First-principles data

Crystal	Space group	Case	Theory	Remark	Result
CuCdGaS$_{3}$	P$\bar{4}$	-	DFT-HSE06	-	theoretical lowest direct bandgap 1.82 eV; theoretical energy gap including spin-orbit interaction 1.82 eV
NaCrW$_{2}$O$_{8}$	P2/c	-	r2SCAN+U	-	O vacancy formation energy E$_{vac}$ at the surface 4.20 eV
ZnSnN2	P3m1	-	DFT-r2SCAN	-	hydrogenic donor binding energy 2.6 meV; effective Bohr radius of a hydrogenic donor 106.9 Å; static relative permittivity ε$_{r}$ screening a point charge 26.5
Dy$_{3}$Au$_{3}$Bi$_{4}$	I$\bar{4}$3d	-	DFT-r2SCAN	-	E$_{form}$ -0.8 eV per atom
Lu$_{2}$CdO$_{4}$	Fd$\bar{3}$m	-	DFT-r2SCAN	-	volume per atom 15 A^3/atom
Ir$_{2}$In$_{5}$	C2/c	(20$\bar{1}$) facet	the study of a molecule's splitting in DFT (r2SCAN, on a path from the gas that only a learned potential relaxed)	on (20−1)	H$_{2}$ dissociation barrier starting from the gas-phase molecule at the r2SCAN level 0 eV
Ba$_{2}$NiWO$_{6}$	Fm$\bar{3}$m	transition: Néel	r2SCAN+U fit to orders, Monte Carlo	-	Néel point from a spin-model fit to magnetic orders 32 K
Ca6HfO8	Fm-3m	-	PBEsol ΔSCF, scaled to measurement	-	estimated energy of the first Ce³⁺ 4f–5d absorption band 2.60 eV
BaMo$_{6}$Te$_{3}$S$_{3}$	P$\bar{6}$	-	r2SCAN+rVV10	-	E$_{form}$ -0.8 eV per atom
Nb$_{6}$GaC$_{4}$	Cmcm	(130) facet	DFT-r2SCAN	-	γ$_{surf}$ 1.9 J m⁻²
Sc$_{4}$TiN$_{5}$	C2/m	-	DFT-r2SCAN	-	shear modulus 179 GPa; elastic modulus (E) 426 GPa
Ti$_{2}$PTe$_{2}$	R$\bar{3}$m	-	r2SCAN+D4	-	volume per atom 22 A^3/atom